Calculated properties

We ran our DFT code (PBEsol) on Si:As (20 nm, 1×10²⁰ cm⁻³) on Si:B (1×10¹⁸ cm⁻³) annealed for 0.1 s at 1250 °C and found that its advance of the dopant front during drive-in is 6.17 nm, its sheet resistance Rs is 501 Ω/sq, its junction steepness is 1.53 nm/decade and its electrically active surface concentration is 9.91 10¹⁹ cm⁻³.
When Pd2Pb2Ge [I4/mmm] is calculated with r2SCAN+rVV10, the average volume per atom is 20.5 Å^3/atom.
We ran our DFT code (PBE-D4) on CAN-type SiGeO4 with 12 CF2 bridges and found that its elastic modulus under isotropic strain is 35.8 GPa, its low-frequency dielectric constant is 3.91 and its density is 2.57 g/cm3.
When the Ba–O complex in Ga32In4N36 is calculated with VASP (HSE06 on PBE+U geometries), the trap level above the valence band edge is 0.7691 eV, the luminescence photon energy is 1.57 eV and the radiative capture coefficient for electrons is 0.679 10⁻¹³ cm³/s.
We ran learned potential, on a structure that it relaxed and DFT didn't on tetragonal BiCuOSe(102) [#129] and found that its CO adsorption energy from relaxation with a machine-learned potential is -0.52 eV.
We ran our DFT code (PBEsol) on Si: silicon with 1 F, 1 Sb and 1 Si added, structure 2b91be and found that its energy change from the start is -0.81 eV.
When full-Heusler Co2HfSn (pair: Hf Sn) is calculated with PET-OMATPES, in a cluster expansion on structures that the potential relaxed and DFT didn't (remark: or higher), the critical temperature for disordering predicted by a machine-learned interatomic potential's cluster expansion is 4000 K and the complete disordering temperature (MLIP-based cluster expansion) is 4000 K.
When trigonal MgAu8 [#162] is calculated with DFT-r2SCAN, the density is 16.92 g/cm3, the energy above the convex hull of competing phases is 10 meV/atom, the atomization energy per atom is 3.41 eV/atom and the Fermi-level density of states is 0.27 per eV per atom.
When Co2HfGe [Fm-3m] is calculated with DFT-r2SCAN, the maximum local moment m_max is 1.19 μB, the magnetization is 0.43 T, the magnitude of the spin polarization at the Fermi level is 100 % and the magnetic energy difference ΔE = E_other − EFM (lowest-energy other order) is 142 meV per magnetic atom.
We ran r2SCAN with independent particles and HSE06's gap, at long wavelengths on tetragonal KLaBe4N4 [#125] (gap: HSE06, wavelength: 589, thickness: 500) and found that its zero-frequency IPA refractive index n(0) is 2.10 and its long-wavelength birefringence in the independent-particle approximation is 0.015.
We ran r2SCAN+D4 on hexagonal GeSe and found that its calculated band-gap energy is 0.16 eV. As measured, GeSe (P63mc) has an optical gap of 0.5 eV (nanostructure, doped, 295 K, synchrotron FTIR absorbance).
We ran HSE06 with spin-orbit coupling on monoclinic TlInBr4Cl2 [#5] and found that its calculated band-gap energy is 2.60 eV.
We ran DFT-r2SCAN on Li2MgO2 [P-3m1] and found that its formation enthalpy is -2.36 eV/atom.
When trigonal Hg2CdCl6 [#162] is calculated with r2SCAN+rVV10, the calculated band-gap energy is 2.70 eV.
When Ti3Al2N2 [R-3m] is calculated with r2SCAN+rVV10, the magnetic moment is 0.00 μB per atom.
When cubic double perovskite Sr2GaSbO6 is calculated with DFT-r2SCAN, the magnetic moment is 0.00 μB per atom.
We ran PET-MAD on monoclinic Hf3Mo2C4(31-2) [#12] and found that its non-dissociative N2 adsorption energy for structures optimised and evaluated with a machine-learning interatomic potential is -0.91 eV.
When interstitial H in GdHoAl6 [P-6m2] is calculated with DFT-r2SCAN (remark: 4f moments left out), the Eb of one added H atom is -0.12 eV, the effective volume of one added hydrogen atom is 0.9 Å^3 and the change in total cell magnetisation on addition of one hydrogen atom is 0.00 μB.
We ran DFT-r2SCAN on AcSi2P2N7 [Pmn21] and found that its density is 5.17 g/cm3, its energy above the convex hull of competing phases is 70 meV/atom and its atomization energy per atom is 5.59 eV/atom.
When tiemannite (HgSe) is calculated with DFT-PBE, the magnetic moment is 0.00 μB per atom.
We ran r2SCAN+rVV10 on orthorhombic V2Mo2O11 [#44] and found that its magnetic moment is 0.00 μB per atom.
We ran DFT-r2SCAN on monoclinic TmCu2ScS4 [#10] and found that its average surface energy of the equilibrium crystal shape is 0.47 J m⁻², its area fraction of the dominant facet family in the Wulff shape is 42 %, its flatness of the Wulff polyhedron is 1.23, its elongation of the equilibrium morphology is 1.04, its Wadell sphericity of the Wulff polyhedron is 0.86 and its formation energy ΔEf for a 5 nm crystallite is -1.454 eV/atom.
When the (110) surface of LiSrPd4 [Cmmm] is calculated with DFT (LDA), the surface formation energy is 1.38 J m⁻².
We ran DFT-PBE on hexagonal LaSi2 [#191] and found that its magnetic moment is 0.00 μB per atom.
We ran DFT-r2SCAN on orthorhombic LuIrB4 [#65] and found that its density is 11.43 g/cm3, its energy above the convex hull of competing phases is -42 meV/atom, its atomization energy per atom is 6.69 eV/atom and its Fermi-level density of states is 0.16 per eV per atom.
When triclinic Cs8Sb2O9 [#2] is calculated with DFT-PBE, the calculated minimum vertical gap between the valence and conduction bands is 1.02 eV.
We ran r2SCAN+rVV10 on orthorhombic Li2CdCl4(010) [#55] and found that its E_vac − E_VBM is 8.49 eV.
When diamond (C), doped with 10^18.5 cm⁻³ B, grown at 1700 °C with 10^−1 bar of hydrogen, annealed at 600 °C is calculated with VASP (PBEsol) (remark: hydrogen from H2 or its compound with the anion, whichever gives it the lower chemical potential), the log10 of the free hole concentration p in cm⁻³ is 17.19, the acceptor ionisation energy is 0.253 eV, the solid solubility as log10(atoms/cm³) is 20.32 and the supersaturation Δμ is -1.46 eV.
We ran DFT-r2SCAN on rhombohedral Pt6In2Sn2B [#166] and found that its magnetic moment is 0.00 μB per atom.
We ran DFT-PBE on alpha-Ta2C(0001) and found that its work function φ is 4.82 eV.
We ran r2SCAN+rVV10 on tetragonal Tl3IBr2 [#123] and found that its magnetic moment is 0.00 μB per atom.
When cubic Rh3TlB [#221] is calculated with DFT-PBE, the magnetic moment is 0.00 μB per atom.